First-principles data

Formula & Space group & Case & Method & Remark & Calculated VBM–CBM gap [eV] & measured \\
\hline
1T'-TaTe2 & C2/m & at 6 GPa & rev-vdW-DF2 & - & 0.0 & TaTe2 (C2/m) at ambient pressure: band gap 0 eV (metallic, no gap) \\
Ba2ScBiO6 & R-3 & on the lattice of Pb2ScBiO6 & HSE06 & - & 4.0 & - \\
Sc₅GaN₆ & C2/m & +3% (001) biaxial strain, out-of-plane dimension fixed & PBEsol & - & 0.3 & - \\
Pt2NiCu3 & C2/m & - & LDA & - & 0.0 & - \\
SrAu₂O₂ & I4₁/amd & - & HSE06 & - & 2.4 & - \\
Zn₂GaAl & Pmma & - & MS-PBEl & - & 0.0 & - \\
KBaBi & F4̄3m & - & HSE06 & - & 1.2 & - \\
Ta₃Zn & Pm3̄n & - & HSE06 & - & 0.0 & - \\
Ca₃Ag₃SbP₂ & P6̄ & - & WC & - & 0.0 & - \\
RbCoBiCl6 & P312 & spins alternating (10-11) planes & HSE06 & doubtful: the cells may be in different spin or electronic states, so their differences needn't come from the stated change & 4.2 & - \\
MnCoGe & P6₃/mmc & ε = -2.25% along [112̄0], all other strain components zero & HISS & - & 0.0 & - \\
Nb₆AlSb & Pm3̄ & constrained to the Nb₆AlGa lattice & mBEEF & - & 0.0 & - \\
Co5Al6 & Immm & - & HSEsol & - & 0.0 & - \\
C₂₂H₁₀Cl₄N₂ & P1̄ & - & sX-LDA & - & 1.7 & - \\
delafossite CuAlO2 & R-3m & -2% uniaxial strain along [0001] & r2SCAN0 & - & 4.7 & - \\
TaNbW6 & P4/mmm & +1% biaxial strain in the (001) plane & PBEsol & - & 0.0 & - \\
Sn₄Cd₃PbSe₂Te₆ & Pm & constrained to the Sn₄PbGe₃Se₂Te₆ lattice & HSE06 & - & 0.0 & - \\
Zr₃Rh₂Ga₄ & P6̄ & at 4 GPa & HSE06 & - & 0.0 & - \\
Hf₃Ta₃Si₄ & Amm2 & constrained to the Ti₃Ta₃Si₄ lattice & BLYP & - & 0.0 & - \\
Ag₂PbSnO₄ & P6̄m2 & at 9 GPa & AM05 & - & 0.0 & - \\
Mg₄ZnSeTe₄ & Cm & biaxial ε∥ = +2.25%, (001) plane & TASK & - & 3.6 & - \\
iron(II) fluoride & I4/mmm & - & PBEsol+DMFT & - & 4.7 & - \\
gray selenium & - & +3% shear deformation between [112̄0] and [0001] & PBEsol & doubtful: the result may owe much to the strain of another method's geometry & 1.1 & unstrained Se (P3121): band gap 1.8 eV (0 K) \\
WTe2 & P-6m2 & -1% biaxial strain in the (0001) plane & HSE06 & - & 1.4 & WTe2 (1T'): band gap 0.06 eV (monolayer, film, epitaxial, approximate, spin-orbit gap, STS and ARPES) \\